Within GW (G₀W₀@PBE), Nowotny–Juza lithium zinc nitride is found to have a calculated smallest valence-to-conduction band gap at the same k-point of 1.389 eV. Measurements on LiZnN (F-43m) find a band gap of 1.91 eV (at an unstated temperature).
Within BEEF-vdW, Cu$_3$MoTi$_4$ (space group P4/mmm, No. 123) is found to have a net magnetic moment μ of 0.2 μB per atom.